DFT results

SevenNet-l3i5 (machine-learned potential) predicts that BaVCoP2 (I-4m2) (at 3 GPa) has an average volume per atom of 18.7 Å^3/atom.
PET-OMat-S (machine-learned potential) gives Ba6NiAg (P-31c) an average volume per atom of 51.5 Å^3/atom.
PBEsol gives MnCo5 (Cmmm) an average volume per atom of 10.5 Å^3/atom.
BEEF-vdW gives MgCdO2 (Pmmn) an average volume per atom of 11.9 Å^3/atom.
MACE-MPA-0 (machine-learned potential) predicts that MnGeF6 (P-1) has an average volume per atom of 14.6 Å^3/atom.
PBEsol+U gives Ca2Ti2O5 (P4/mmm) an average volume per atom of 12.3 Å^3/atom.
r2SCAN predicts that V4Mo3Mn (P4/mmm) has an average volume per atom of 13.7 Å^3/atom.
r2SCAN gives Ga4NP2As (P3m1) (P3m1 order with 30% unlike pairs) an average volume per atom of 18.6 Å^3/atom.
optB86b-vdW gives CaZnGe (P6_3/mmc) an average volume per atom of 21.5 Å^3/atom.
PBEsol gives La4AlGa3O12 (P-1) an average volume per atom of 11.5 Å^3/atom.
AM05 gives In4AsSb3 (I-42m) an average volume per atom of 33.7 Å^3/atom.
optPBE-vdW gives PtNi2Ge4 (R-3m) (+2.4% biaxial strain in the (0001) plane) an average volume per atom of 16.7 Å^3/atom.
Measurements on unstrained C8H8OS2 (P-1) find a volume of 10.56 Å³/atom (123 K, diffraction). MACE-MPA-0+D3(BJ) (machine-learned potential) predicts that C8H8OS2 (P-1) (+1.5% biaxial strain in the (001) plane) (remark: doubtful: it relaxed to a cell whose proportions differ from the given one's by over 8%) has an average volume per atom of 11.3 Å^3/atom.
PBEsol gives Ba2Pt (R-3m) an average volume per atom of 42.4 Å^3/atom.
In experiments on unstrained Sr3Cr2O8 (R-3m), the volume is 13.89 Å³/atom (diffraction). r2SCAN predicts that Sr3Cr2O8 (R-3m) (+1.5% uniaxial strain along [0001]) has an average volume per atom of 14.0 Å^3/atom.
PBEsol predicts that KHTeO3 (P-1) has an average volume per atom of 16.0 Å^3/atom.
HSE06 gives Ti2Fe2Co2AlGa (P-4m2) an average volume per atom of 11.8 Å^3/atom.
AM05 gives LiLuO2 (I4_1/amd) (-0.75% biaxial strain in the (110) plane) an average volume per atom of 11.7 Å^3/atom.
Experiment gives unstrained Ba2Si3O8 (P21) a volume of 15.67 Å³/atom (diffraction). r2SCAN predicts that Ba2Si3O8 (P2_1) (-1.5% biaxial strain in the (001) plane) has an average volume per atom of 15.4 Å^3/atom.
SevenNet-0 (machine-learned potential) gives Y2ScMo9 (R-3m) an average volume per atom of 19.0 Å^3/atom.
N12 predicts that SrCaAg2AsP (P-3m1) (-1.5% biaxial strain in the (0001) plane) has an average volume per atom of 21.4 Å^3/atom.
Stillinger-Weber (force field) predicts that Cd4S2SeTe (I-42m) has an average volume per atom of 27.7 Å^3/atom.
r2SCAN gives NbVSe5 (P4/nmm) an average volume per atom of 28.6 Å^3/atom.
PBEsol gives VPdAu6 (C2/m) an average volume per atom of 16.3 Å^3/atom.
r2SCAN+D3(BJ) predicts that SnMo3S2Se6 (P3m1) has an average volume per atom of 20.9 Å^3/atom.
MACE-MPA-0 (machine-learned potential) gives V3CoNi3Si5 (R3m) an average volume per atom of 13.5 Å^3/atom.
r2SCAN predicts that Cr8Ta (I4/mmm) has an average volume per atom of 12.0 Å^3/atom.
r2SCAN gives PbZnS2 (R-3m) (at 1.5 GPa) an average volume per atom of 20.6 Å^3/atom.
As measured, BaTi2O5 (C2/m) has a volume of 12.68 Å³/atom (diffraction). SevenNet-l3i5 (machine-learned potential) predicts that BaTi2O5 (C2/m) has an average volume per atom of 13.2 Å^3/atom.
r2SCAN gives CuGaSnSe4 (Imma) an average volume per atom of 22.7 Å^3/atom.
PBEsol gives YFeB (P4/nmm) (at 4 GPa) an average volume per atom of 14.7 Å^3/atom.
PBEsol predicts that Al3B2Sb5 (I-4m2) has an average volume per atom of 24.4 Å^3/atom.